First-principles data

Pb3ZrTi2O9 in Cmm2 by RPBE => volume per atom 15 Å³/atom
Ge$_{3}$O$_{8}$Sn in Cmmm, under uniaxial strain of -4.5% in the [001] direction by rigid-ion Morse (force field) => volume per atom 10 Å³/atom
Cd6SSe2Te3 in P3m1 by PET-OMat-S (machine-learned potential) => bulk modulus B 40 GPa
Ni$_{2}$Ge (nickel germanide) in P6$_{3}$/mmc, at a pressure of 6 GPa by LDA => electronic DOS in a window of about ±0.2 eV centered on the Fermi energy 0.574 states/eV per atom
Br$_{6}$Cs$_{2}$GeSn in P4/m, +2.4% (100) biaxial strain by GGA-PBEsol => E$_{strain}$ 4.685 meV per atom, average of the two in-plane principal stresses (tension taken as positive) 0.881 GPa
WMoO$_{4}$ (tungsten molybdenum oxide) in P$\bar{6}$m2, +1% [1$\bar{1}$00] uniaxial strain, lateral dimensions fixed by LDA => lowest zone-center optical phonon frequency (negative if imaginary) 24.54 cm-1
TiWO5 in I4mm by LDA => volume per atom 17 Å³/atom
C$_{2}$N$_{4}$Nb$_{3}$Ta$_{3}$ in Pm, -1.5% (010) biaxial strain by GGA-PBE => electronic DOS in a window of about ±0.4 eV centered on the Fermi energy 0.235 states/eV per atom, E$_{strain}$ 10.81 meV per atom, average of the two in-plane principal stresses (tension taken as positive) -9.820 GPa
intermetallic NiCo$_{2}$Al$_{3}$ in P$\bar{3}$m1 by EAM (force field) => volume per atom 13 Å³/atom
MoCr3 in Cmmm by GGA-PBEsol => longest Cr–neighbour distance in the first coordination sphere 2.991 Å
TiGe3O8 in Immm by PET-OMat-S (machine-learned potential) => volume per atom 10 Å³/atom
CdI2-type HfS$_{2}$, shear strain of +2.25% between the [1$\bar{1}$00] and [0001] directions by HSE06@PBE => theoretical bandgap 1.7 eV; vs experiment: unstrained HfS2 (CdI2-type layered hexagonal, P-3m1): band gap = 2.01 eV (single crystal, 300 K, optical absorption)
Co$_{2}$HfSi$_{2}$ (cobalt hafnium silicide) in I4/mmm, -1.6% (001) biaxial strain by MACE-MPA-0 (machine-learned potential) => volume per atom 13 Å³/atom
B$_{3}$GaN$_{2}$P$_{2}$ in Imm2 by PBE+D3(BJ) => ρ$_{calc}$ 2.801 g cm⁻³, average nearest-neighbor distance 1.705 Å, cell length a 3.001 Å, lattice parameter c 5.092 Å, average Ga-site bond length (3 nearest neighbors) 1.863 Å
theta-Ni$_{2}$Si in P6$_{3}$/mmc by GGA-PBEsol => volume per atom 11 Å³/atom; vs experiment: volume = 10.51 Å³/atom (diffraction)
Sn2SeTe, sheet, +3% biaxial strain in its plane by GLLB-SC => harmonic average of the effective mass of holes over crystal directions 0.141 m_e
NbWTi2O8 in Imm2 by GGA-PBE => electronic DOS in a window of about ±0.4 eV centered on the Fermi energy 0.596 states/eV per atom
Al$_{2}$CGePb in P3m1 by LDA => electronic DOS in a window of about ±0.2 eV centered on the Fermi energy 0.237 states/eV per atom
ScAl$_{3}$O$_{6}$ (scandium aluminum oxide) in R3 by GGA-PBE => average electron effective mass 2.62 m_e
Pb$_{3}$SeTe$_{2}$ in P$\bar{6}$m2 by MACE-MPA-0 (machine-learned potential) => bulk modulus B 38 GPa
CdSnO$_{2}$ (cadmium tin oxide) in I4mm, at the lattice parameters of CuSnO$_{2}$ by GGA-PBEsol => theoretical bandgap 0.8 eV
CdHg$_{5}$Te$_{6}$ (cadmium mercury telluride) in P31m by GGA-PBEsol => Voigt–Reuss–Hill shear modulus 13.49 GPa, aggregate Young's modulus Y (VRH) 36.50 GPa, elastic stiffness c11 60.21 GPa, elastic stiffness c12 35.31 GPa, elastic stiffness c13 27.31 GPa, elastic stiffness c33 72.36 GPa
In2AlN3 in Cmc21, -3% uniaxial strain along [010] by GGA-PBEsol => volume per atom 13 Å³/atom
intermetallic K$_{2}$AgBi in Cmcm, under uniaxial strain of -0.75% in the [100] direction by GGA-PBEsol => average electron effective mass 0.17 m_e
GeSnO3 in Pm-3m by GGA-PBE => ρ$_{calc}$ 5.959 g cm⁻³, average nearest-neighbor distance 2.196 Å, cell length a 4.055 Å, average Ge-site bond length (12 nearest neighbors) 2.868 Å
Lu$_{4}$Ti$_{3}$O$_{12}$ (lutetium titanium oxide) in R$\bar{3}$ by GGA-PBE (remark: without LO-TO splitting) => highest Γ-point phonon frequency 741 cm-1
Ga$_{2}$SeTe, 2D slab, -1% in-plane uniaxial strain perpendicular to the shortest lattice vector by HSE06@PBE => theoretical bandgap 1.9 eV
LaMn$_{2}$C (lanthanum manganese carbide) in P6$_{2}$22 by GGA-PBE => cell length a 5.188 Å, lattice parameter c 7.796 Å
Mg$_{3}$S$_{2}$Se in Cm by MACE-MPA-0 (machine-learned potential) => volume per atom 25 Å³/atom
intermetallic WPt in P4/mmm, under uniaxial strain of -1.5% in the [110] direction by PET-OMat-S (machine-learned potential) => volume per atom 16 Å³/atom
LiNbO3 in C2/m by PW91 => theoretical minimum direct energy gap 3.599 eV; vs experiment: LiNbO3 (R3c): smallest direct gap = 4.12 eV (optical absorption)
ClKPTi in R3m by MACE-MPA-0 (machine-learned potential) (remark: without LO-TO splitting) => highest Γ-point phonon frequency 296 cm-1